Simulation summary

compound	symmetry	system	theory	remark	volume [Å3/atom]	measured
Mo2Si	I4/mcm	-	r2SCAN+SOC	-	14.4	-
SnC (tin monocarbide)	P4_2/mnm	ε_[001] = +0.5%, uniaxial	GGA-PBEsol	-	16.8	-
YCuZnAl2	I4mm	-	r2SCAN+SOC	-	17.6	-
Mn5SSe3Te	R3m	-	GGA-PBEsol	not the ground state	24.5	-
CaVO3	R-3c	-	r²SCAN	-	10.6	-
AgAuAlGaSe4	I-4	-	HSE	-	24.7	-
LaZnCu4	F-43m	-	GGA-PBEsol	-	15.2	-
Fr3CsPt2H4	Amm2	biaxial ε∥ = -1.5%, (100) plane	HSE	-	27.5	-
BaAgSn	C2	-	MACE-MPA-0 (machine-learned potential)	-	30.7	-
VTi3C2Si2	Pmm2	-	r2SCAN+SOC	-	13.2	-
CsWBr6 (cesium hexabromotungstate(V))	R-3m	biaxial ε∥ = +1.5%, (0001) plane	r2SCAN+SOC	-	36.0	-
MgZnSe2	P3m1	-	MACE-MPA-0 (machine-learned potential)	-	25.5	-
AlB2-type scandium diboride	-	-	r²SCAN	-	10.1	volume 10.08 Å³/atom (diffraction)
MgNi2AsP	Fmm2	-	optB86b-vdW	-	14.5	-
In2BN2P	Imm2	-	r²SCAN	-	14.3	-
Zr3SSe5	P3m1	-	optPBE-vdW	-	26.1	-